DFT results

1. orthorhombic MnSr₂O₃ [No. 71]: hybrid DFT (HSE06) (remark: doubtful: the k-mesh, or the interpolation on it, may be too coarse) net moment 0.6 μB/atom
2. monoclinic HfCd₃Mg₃O₈ [No. 12]: DFT (PBEsol) mean electron mass 0.25 m_e
3. tetragonal AlCuMn [No. 129]: WC (remark: doubtful: it includes the strain energy of another functional's geometry) energy of formation -0.2 eV/atom
4. tetragonal K₂Te [No. 129]: hybrid DFT (HSE06) volume 42 Å³/atom; vs experimental value: K2Te (Fm-3m): volume = 45.15 Å³/atom (diffraction)